| crystal | space group | case | theory | result | expt. |
|---|---|---|---|---|---|
| cubic B<sub>6</sub>Ca | Pm-3m, cubic | - | DFT-PBE | lattice constant a 4.148 Å; density 2.442 g/cm³; mean distance to the nearest neighbour 1.870 Å; shortest distance from B to its first shell of neighbours 1.673 Å; longest distance from B to its first shell of neighbours 1.750 Å | a = 4.148 Å (B6Ca type, X-ray diffraction), density 2.49 g/cm³ (298 K) |
| trigonal As<sub>2</sub>BrP | P3m1, trigonal | - | PBE+D3(BJ) | lattice constant a 3.698 Å; lattice constant c 21.55 Å; density 5.088 g/cm³; mean distance to the nearest neighbour 2.582 Å | - |
| monoclinic ordered Ga<sub>0.5</sub>In<sub>1.5</sub>O<sub>3</sub> | Cm, monoclinic | +0.8% biaxial strain in the (001) plane | DFT-PBE | lattice constant a 11.72 Å; lattice constant b 3.326 Å; lattice constant c 7.191 Å; density 6.301 g/cm³; mean distance to the nearest neighbour 2.033 Å; shortest distance from In to its first shell of neighbours 2.044 Å | - |
| trigonal C<sub>3</sub>Ge<sub>5</sub> | P3m1, trigonal | at 4 GPa | DFT (r2SCAN) | lattice constant a 3.463 Å; lattice constant c 11.57 Å; density 5.514 g/cm³; mean distance to the nearest neighbour 1.985 Å; shortest distance from Ge to its first shell of neighbours 1.914 Å; longest distance from Ge to its first shell of neighbours 2.446 Å | - |
| GeSi2O6 | C2 | +1.2% uniaxial strain along [001] | DFT-PBEsol | lattice constant a 8.633 Å; lattice constant b 4.927 Å; lattice constant c 5.578 Å; density 3.147 g/cm³; mean distance to the nearest neighbour 1.639 Å; mean transverse strain -0.234 % | - |
| rhombohedral ordered In<sub>0.5</sub>Al<sub>0.5</sub>N | R3m, rhombohedral | - | DFT-PBEsol | lattice constant a 3.301 Å; lattice constant c 16.39 Å; density 5.468 g/cm³; mean distance to the nearest neighbour 1.951 Å | - |
| tetragonal Co<sub>9</sub>Si<sub>2</sub>Sm | I4<sub>1</sub>/amd, tetragonal | - | DFT-PBE | lattice constant a 9.684 Å; lattice constant c 6.288 Å | a = 9.752, c = 6.304 Å (diffraction) |
| orthorhombic ordered Hf<sub>0.25</sub>Zr<sub>0.75</sub>O<sub>2</sub> | Amm2, orthorhombic | -0.75% biaxial strain in the (001) plane | DFT-PBE | lattice constant a 3.588 Å; lattice constant b 7.172 Å; lattice constant c 10.57 Å; density 7.084 g/cm³; mean distance to the nearest neighbour 2.067 Å; shortest distance from Hf to its first shell of neighbours 2.057 Å | - |
| trigonal ordered HfS<sub>1.25</sub>Se<sub>0.25</sub>Te<sub>0.5</sub> | P3m1, trigonal | at 2 GPa | PBE+D3(BJ) | lattice constant a 3.551 Å; lattice constant c 24.59 Å; density 7.471 g/cm³; mean distance to the nearest neighbour 2.607 Å | - |
| lautite (AsCuS) | - | +2% biaxial strain in the (001) plane | DFT (r2SCAN) | lattice constant a 11.57 Å; lattice constant b 3.845 Å; lattice constant c 5.286 Å; density 4.819 g/cm³; mean distance to the nearest neighbour 2.281 Å; shortest distance from Cu to its first shell of neighbours 2.291 Å | AsCuS (Pnma): a = 11.356, b = 3.754, c = 5.453 Å (diffraction, on the paper's own axes); unstrained AsCuS (lautite, Pna21): density 4.9 g/cm³ |
| MnFePd3Ni3 | Pmm2 | +1.6% uniaxial strain along [001] | DFT-PBEsol | lattice constant a 3.674 Å; lattice constant b 3.704 Å; lattice constant c 7.395 Å; density 10.00 g/cm³; mean distance to the nearest neighbour 2.571 Å; shortest distance from Pd to its first shell of neighbours 2.557 Å | - |
| sarcopside-type Ni3P2O8 | P21/c | +3% uniaxial strain along [010] | DFT-PBEsol | lattice constant a 5.733 Å; lattice constant b 4.804 Å; lattice constant c 9.957 Å; density 4.433 g/cm³; mean distance to the nearest neighbour 1.662 Å; shortest distance from Ni to its first shell of neighbours 1.986 Å | Ni3P2O8 (P21/c): a = 5.824, b = 4.694, c = 10.101 Å (on the paper's own axes) |